First-principles data

We ran HSE06 on the (001) surface of MnPd4 (space group I4/m) (3.9 Å film) (remark: not the ground state) and found that its WF is 4.66 eV.
We ran r2SCAN on an O atom occupying a C lattice site (O_C) (next to 3 Al and 3 Ti) in Al4C6Ti3 (space group R-3m) (16.7% O) (remark: doubtful: the average over energy may be far from the value at the Fermi level itself, and can even change the other way) and found that its N(E) within ~0.4 eV of E_F is 0.270 states/eV per atom.
We ran r2SCAN on SnPb2TeO4Br2 (space group Amm2) and found that its electron band mass is 0.34 m0.
When NaSr2Pb2B3N6 (space group Fmmm) is calculated with PET-OMAD-S (machine-learned potential), the formation energy per atom is -0.65 eV per atom.
We ran PET-MAD-S 1.6 (machine-learned potential) on Ta2NbW5 (space group I4/mmm) (remark: without LO-TO splitting) and found that its maximum zone-center phonon frequency (no LO-TO splitting) is 217 cm^-1.
We ran r2SCAN on Al3Hf3PdRh2 (space group P31m) and found that its N(E) within ~0.4 eV of E_F is 0.440 states/eV per atom.
When Cu7Pt3 (space group C2/m) is calculated with PBEsol (remark: without LO-TO splitting), the maximum zone-center phonon frequency (no LO-TO splitting) is 242 cm^-1.
We ran HSE06 on the (110) face of Mg2PtSn (space group P4/mmm) (4.4 Å film) and found that its theoretical VBM–CBM gap is 0.00 eV.
When Zn substituting for Tl in Tl2TeS3 (space group Pnma) (1 in 8) is calculated with HSE06 (remark: doubtful: the k-mesh, or the interpolation on it, may be too coarse), the M_tot per cell is 0.000 Bohr magnetons and the max. atomic spin moment m_s is 0.000 Bohr magnetons.
When Ta2Ti3C5 (space group Immm) is calculated with PET-OMat-S (machine-learned potential) (remark: without LO-TO splitting), the maximum zone-center phonon frequency (no LO-TO splitting) is 661 cm^-1.
We ran PBEsol on an Al atom occupying a Ge lattice site (Al_Ge) in CoGe4Ni (space group Fmmm) (1 in 16) and found that its a-axis lattice constant is 8.133 angstrom, its cell length b is 8.073 angstrom, its c lattice constant is 10.14 angstrom, its ⟨d⟩ from the doped site to its 13 NNs is 2.776 angstrom and its change in cell volume per atom is -0.283 %.
We ran r2SCAN on a vanadium atom occupying a Pb lattice site in beta-lead dioxide (1 in 8) and found that its substitution energy is -4.69 eV.
When AgAlCu5Pt (space group R3m) is calculated with MS-B86bl, the N(E) within ~0.2 eV of E_F is 0.354 states/eV per atom.
When the (100) face of CoSi (cobalt monosilicide) (space group Pnma) (5.3 Å film) is calculated with PBEsol+DMFT, the largest persistent d-electron local moment in the paramagnet is 0.649 Bohr magnetons, the highest instantaneous on-site magnetic moment of the d electrons is 1.467 Bohr magnetons and the mass enhancement m*/m is 2.372.
When the (110) face of CrMnNb2 (space group Fm-3m) (10.8 Å film) is calculated with PBEsol, the magnetization M is 0.30 μB/atom.
When C2FKO6Pb2 (space group P6_3/mmc) is calculated with r2SCAN+rVV10, the theoretical lowest direct bandgap is 3.816 eV. Experiment gives C2FKO6Pb2 (P63/mmc) a band gap of 3.9 eV (UV-vis absorption edge).
We ran r2SCAN on Al2Ga2NP3 (space group P3m1) and found that its electron band mass is 0.19 m0.
We ran LDA on neutral W on the vanadium site (W_V) (5-fold site) in S5Te3V2W2 (space group Pm) (24-atom cell) and found that its N(E) within ~0.4 eV of E_F is 0.457 states/eV per atom.
When a Ti atom occupying an In lattice site (Ti_In) in delafossite silver indium oxide (1 in 7) is calculated with r2SCAN, the substitution energy is -3.34 eV.
We ran LDA on AsC3Ti4 (space group P6_3/mmc) (remark: doubtful: it includes the strain energy of another functional's geometry) and found that its formation energy per atom is -1.01 eV per atom.
We ran PBEsol on neutral interstitial H (H_i) in Ag3In7Sn2 (space group P3m1) (36-atom cell) and found that its N(E) within ~0.4 eV of E_F is 0.391 states/eV per atom.
We ran optB88-vdW on the (100) face of BiCa2F (space group P4/nmm) (11.6 Å film) and found that its E_vac − E_CBM is 1.94 eV.
When As4La3P2Y3 (space group C2) is calculated with PBEsol, the average volume per atom is 25.5 Å^3/atom.
We ran r2SCAN on the (100) face of Al6CoGa2 (space group Immm) (8.2 Å film) and found that its WF is 4.50 eV.